Calculated properties

Crystal & Symmetry & Case & Method & Remark & Calculated band gap [eV] & measured \\
\hline
AgAuSn2Sb2 & P-4m2 & - & HISS & - & 0.0 & - \\
(11-20) Sc4InSnC2 surface & No. 187 & 8.3 Å slab & PBEsol & - & 0.0 & - \\
(11-20) PbCdSnS3 surface & No. 156 & 6.0 Å slab & HSE06 & - & 1.1 & - \\
Fe2CoPd3 & P4/mmm & (110) surface, 3.7 Å film & PBEsol & - & 0.0 & - \\
InGaAl4P6 & No. 1 & - & LDA & - & 1.5 & - \\
Y4Ag4SeS3Te4 & No. 8 & - & HSE06 & - & 2.3 & - \\
LiBiF4 & I41/a & (001) surface, 8.4 Å film & HSE06 & - & 6.0 & - \\
IrIn3 & No. 62 & - & vdW-DF-C09 & - & 0.0 & IrIn3 (P42/mnm): band gap 0 eV (metallic, no gap) \\
(11-20) Sc2TeS surface & No. 160 & 7.5 Å slab & r²SCAN & - & 0.0 & - \\
LuPd2Si & No. 62 & - & HSE06 & - & 0.0 & - \\
GaAlNP & No. 26 & - & HISS & - & 1.5 & - \\
Sr2GeN2 & Cmce & (110) surface, 7.3 Å film & HSE06 & - & 1.2 & - \\
(11-20) PtAg2Cu4 surface & No. 160 & 6.8 Å slab & HSE06 & - & 0.0 & - \\
Mg2Ag2BiSb & No. 74 & - & PBEsol & - & 0.0 & - \\
Hf3Ti2S4Se6 & No. 8 & - & HSE06+D3(BJ) & - & 0.8 & - \\
(0 0 1) orthorhombic yttrium indium oxide surface & - & 5.5 Å slab & HISS & - & 4.1 & bulk YInO3 (P63cm): band gap 3.8 eV (powder, diffuse reflectance edge) \\
Ta4CdC2P & No. 38 & - & PBEsol & doubtful: it relaxed to a cell whose proportions differ from the given one's by over 8% & 0.0 & - \\
VRh2Ga & I4/mmm & - & r²SCAN & - & 0.0 & - \\
Bi4S3O3 & No. 9 & - & DD-RSH-CAM & - & 2.0 & - \\
TiRu4Si2Ge & No. 47 & - & HSE06 & - & 0.0 & - \\
Ba2Sr2S3O & I4/mmm & - & LDA (VWN) & - & 2.0 & - \\
(1 0 0) Cd3Zn2Se2Te3 surface & No. 44 & 8.7 Å slab & HISS & - & 2.4 & - \\
Ba2AgHg3Ga6 & No. 187 & - & r²SCAN & - & 0.0 & - \\
LaZnPS & No. 166 & - & HSE06 & - & 1.0 & - \\
(1 0 1) CaY2Zn2 surface & No. 127 & 11.8 Å slab & HISS & - & 0.0 & - \\
Nb & Fd-3m & (111) surface, 6.6 Å film & HSEsol & - & 0.0 & bulk Nb (Im-3m): band gap 0 eV (a metal, no gap) \\
Y3Pt2AuZn3 & - & (10-10)-oriented slab, ca. 13 Å thick & v2-sregTM & - & 0.0 & - \\
(11-20) Ca2RhAl surface & No. 160 & 4.2 Å slab & PBEsol & - & 0.0 & - \\
ZrTi6Sn4 & No. 166 & - & LDA & - & 0.0 & - \\
Sr2NiH4 & No. 139 & - & LDA & - & 0.4 & - \\
(11-20) SrCaNF surface & No. 160 & 10.8 Å slab & HSE06 & - & 1.6 & - \\
(1 1 0) FeCo2Pt5Ni2 surface & No. 10 & 6.9 Å slab & PBEsol & - & 0.0 & - \\